formula	symmetry	case	functional	remark	result	experimental value
CuCs3S2	R-3c	-	the study of doping limits (r2SCAN, against HSE06's band edges)	-	n-type doping limit below the CBM 0.42 eV; EF − EV at the p-type doping limit 0.11 eV; minimum of the electron and hole doping limits 0.11 eV	-
(401)-oriented In2Ti6O surface	C2/m	-	r2SCAN	-	E_surf 1.6 J/m²	-
Ca24Ru5VO36	P-3	-	HSE06	the magnetic order is undecided	magnetization M 0.0 Bohr magnetons per atom	-
Sn	P6/mmm	-	r2SCAN	-	V/N 28 Å3/atom	Sn (I41/amd): volume = 27.06 Å³/atom (298 K, diffraction)
HgSb2O6	P-31m	-	DD-RSH-CAM with spin-orbit coupling	-	calculated DD-RSH-CAM Eg(min. direct) − Eg(fundamental) 0.81 eV	-
(112)-oriented VBa3O5 surface	I4/mcm	-	r2SCAN+U	with the H2O split	E_ads (H2O, metal/metalloid ion site) -2.36 eV; CO adsorption energy minus H2O adsorption energy on a metal/metalloid cation 1.65 eV	-
PbBaOTe	C2/m	-	r2SCAN+rVV10	-	formation enthalpy -1.7 eV/atom	-
Zr2As3Se	P4/nmm	-	r2SCAN	-	calculated E_gap 0.0 eV	-
(110)-oriented VIrO5 surface	C2/c	-	r2SCAN	-	meta-GGA (r2SCAN) adsorption energy for *H -2.03 eV	-
Au2BaSiSe4	C2221	-	r2SCANh	-	calculated E_gap 1.9 eV	-
(10-17)-oriented ZrHfN2 surface	R-3m	-	PBEsol	-	E_vac − EF 2.8 eV	-
Sc2O3	R-3c	interstitial Co	the study of a defect (r2SCAN, against HSE06's band edges)	-	mid-gap defect formation energy in the most favourable chemical-potential limit 2.09 eV; interstitial formation energy at mid-gap (elemental reference) 2.09 eV	-
(310)-oriented ZnBa4O surface	Cmcm	-	r2SCAN	-	E_vac − EF 2.3 eV	-
Ba8Sr23MnO32	Pmmm	-	PBE0	the magnetic order is undecided	maximum local magnetic moment 4.14 μB; volume magnetization μ0M 0.05 T	-
Hf7AuO16	P1	-	r2SCAN	-	V/N 11 Å3/atom	-
(211)-oriented Al12Ac surface	I4/mmm	-	r2SCAN	-	E_surf 0.9 J/m²	-
Mn5GeSi2	Amm2	-	r2SCAN+rVV10	-	maximum local magnetic moment 3.30 μB; volume magnetization μ0M 1.61 T; abs(P(EF)) 6 %; min(E_non-FM) − EFM 34 meV per magnetic atom	-
Dy4Sb3	I-43d	-	r2SCAN	-	K0 73 GPa	-
lithium niobate-type ZnGeO3	-	-	r2SCAN	-	K0 226 GPa	-
Rb2S5	P212121	-	r2SCAN+rVV10	-	mass density 2.83 g cm⁻³; E_compound − E_competing phases -17 meV atom⁻¹; crystal binding energy relative to isolated atoms 3.18 eV/atom	density = 2.618 g/cm³ (rhombic, 288 K)
Cd4Zr3	I4/mmm	-	r2SCAN+rVV10	-	K0 90 GPa	-
ZnAl2O4 spinel	Fd-3m	-	G0W0 with spin-orbit coupling	-	calculated E_gap 7.3 eV	-
CuAu-ordered Ga2AsP	P-4m2	-	r2SCAN	-	electronic part of the relative permittivity at the r²SCAN level 10.40	-
Zr2HfO	Pnna	-	r2SCAN+rVV10	-	magnetization M 0.0 Bohr magnetons per atom	-